Computed values

hafnium dioxide (space group Pca2<sub>1</sub>, #29), (001)-plane biaxial strain: -1% by r²SCAN0 => calculated smallest direct gap 7.349 eV; vs lab value: unstrained HfO2 (monoclinic, P21/c): smallest direct gap 5.61 eV (powder, 300 K, diffuse reflectance)
Ga2AlP2As (space group Cm), +1.6% uniaxial strain along [100], other dimensions held by PBEsol => calculated smallest direct gap 1.178 eV
lithium fluoride, (110)-plane biaxial strain: +0.8% by r²SCAN => calculated smallest direct gap 10.48 eV; vs lab value: unstrained LiF (Fm-3m): band gap 14.2 eV (single crystal, direct)
Cd4Hg2S3TeSe2 (space group Cm) by GW (G0W0 from r²SCAN) => calculated smallest direct gap 0.715 eV
In<sub>3</sub>GaAl<sub>2</sub>P<sub>6</sub> (space group P3m1, #156) by TASK => calculated smallest direct gap 1.841 eV
NaLiAg<sub>2</sub>HfS<sub>4</sub> (space group P-42m, #111), (001)-plane biaxial strain: -2% by rev-vdW-DF2 => calculated smallest direct gap 2.365 eV
KCN (space group Pmmn), +6.75% shear strain between [001] and [100] by SCAN0 => calculated smallest direct gap 8.063 eV
LaAgCdSb<sub>2</sub> (space group P3m1, #156), 3 GPa by r²SCAN => calculated smallest direct gap 0.926 eV